formula	symmetry	case	theory	V/N [Å³/atom]	observed
WPbO$_4$	P2$_1$3, #198	-	PBEsol	17	WPbO4 (I41/a): volume 14.81 Å³/atom (290 K, diffraction)
In$_2$SnP	P6$_3$/mmc, #194	-	optPBE-vdW	26	-
CoCuO$_4$	I4$_1$md, #109	external pressure of 16 GPa	PBEsol	8	-
U3Si	Pm-3m	-	HSE06	19	volume 20.52 Å³/atom (diffraction)